Computed values

According to HSE06@PBE, CdI2-type tin diselenide (under +4.5% shear between [1-100] and [11-20]) has a computed energy band gap of 0.7 eV. In the lab, unstrained SnSe2 (P-3m1) shows a band gap of 1.31 eV (indirect absorption edge at 5-300 K).
At the PBE level, AuSbSe2 (#156) shows a volume of 30 Å³/atom.